scandium tantalate (space group P2₁/c) was studied in SevenNet-0 (machine-learned potential), where its mean atomic volume equals 12.0 Å^3/atom. In the lab, Lu2Si2O7 (C2/m) shows a volume of 12.51 Å³/atom (293 K, diffraction). Within CHGNet 0.3.0 (machine-learned potential), beta-lutetium pyrosilicate is found to have a mean atomic volume of 12.7 Å^3/atom. Within r2SCAN meta-GGA, Hg1 Li1 Mg2 (space group Fm3̄m) is found to have a mean atomic volume of 18.9 Å^3/atom. Au2 In2 Sb1 Sn1 (space group P4̄m2) was studied in MACE-MPA-0 (machine-learned potential), where its mean atomic volume equals 25.8 Å^3/atom. Cs3AgO (space group P63/mmc) was studied in DFT-LDA, where its mean atomic volume equals 35.3 Å^3/atom. Within CHGNet 0.3.0 (machine-learned potential), Ba2 Ce1 Cu3 O7 (space group Pmmm) is found to have a mean atomic volume of 14.0 Å^3/atom. In experiments on TaN (P6/mmm), the volume is 11.31 Å³/atom (diffraction). Within DFT (PBE), δ-tantalum mononitride (space group Fm3̄m) is found to have a mean atomic volume of 10.8 Å^3/atom. Measurements on unstrained NbN (P63/mmc) find a volume of 10.55 Å³/atom (diffraction). Within DFT (PBE), δ′-NbN (space group P63/mmc) (+1% biaxial strain in the (0001) plane) is found to have a mean atomic volume of 10.9 Å^3/atom. ordered SrHf₀.₅Ti₀.₅O₃ (space group Fm3̄m) (-2% isotropic strain within the (001) plane) was studied in PET-OMAD-S (machine-learned potential), where its mean atomic volume equals 12.3 Å^3/atom. ScNbGa2 (space group P4/mmm) was studied in DFT (PBE), where its mean atomic volume equals 17.6 Å^3/atom. Within MACE-MPA-0+D3(BJ) (machine-learned potential), ordered Ge₀.₂₅Si₀.₇₅O₂ (space group C2) (+1% isotropic strain within the (001) plane) is found to have a mean atomic volume of 14.5 Å^3/atom. Al1 Hf1 Zr2 (space group Fm3̄m) was studied in DFT (PBE), where its mean atomic volume equals 20.9 Å^3/atom.